DFT results

According to DFT (PBEsol), MnB₂ (space group P6/mmm, hexagonal) (15 GPa) has a density of states within about 0.4 eV of the Fermi level of 0.281 states/eV per atom and a largest spin moment on one atom of 2.006 μB. Experiment gives MnB2 (P6/mmm) at ambient pressure an ordered moment of 2.6 μB (for Mn, by neutron diffraction).

According to PET-OMat-S (machine-learned potential), Mg2SbBr (space group P-6m2) (remark: without LO-TO splitting) has a top optical phonon of 232 cm⁻¹.